First-principles data

C substituting for N (next to 6 Mo) in WMo3N4 (P-3m1) (1 in 16) was studied in PBEsol, where its DOS within ~0.4 eV of E_F equals 0.375 states/eV per atom.

Substitutional C on the N site (C(N)) (next to 2 Nb and 4 Ta) in TaNbN2 (Pmm2, No. 25) (6.25% C) was studied in PBE (remark: doubtful), where its DOS within ~0.4 eV of E_F equals 0.171 states/eV per atom.

Within LDA, substitutional Sc on the Ta site (Sc(Ta)) in TaRe (Cmmm, No. 65) (1 in 16) is found to have a cell length a of 3.146 Å, a lattice parameter b of 4.512 Å, a c-axis lattice parameter of 4.402 Å, a ⟨d⟩ from the doped site to its 8 NNs of 2.746 Å and a ΔV_atom/V_atom of 0.056 %.

Within PBE, Ga4Al4P5As3 (P1, No. 1) is found to have a theoretical max. energy gap near E_F of 1.372 eV and a theoretical E_LUMO − E_HOMO of 1.372 eV.

BaSrHfTiO6 (Pmmm, No. 47) was studied in SCAN (remark: doubtful: it includes the strain energy of another functional's geometry), where its ΔH_f equals -3.61 eV per atom.

Within PBE+D3(BJ), a 2D sheet of Ni2SeTe (P4mm, No. 99) (1 layer) is found to have an energy of cleavage of 0.98 J/m^2.

In the lab, SnS2 (2H polytype, hexagonal layered, P-3m1) shows an electron affinity of 4.16 eV (single crystal, (001) face, 300 K, IPES and XPS secondary electron cut-off). Within LAK, a (001) slab of SnS2 (Fd-3m, No. 227) (10.4 Å film) is found to have a CBM depth below vacuum of 4.87 eV.

The (010) surface of CaZn3O4 (Amm2) (3.9 Å film) was studied in WC, where its work function φ equals 5.27 eV.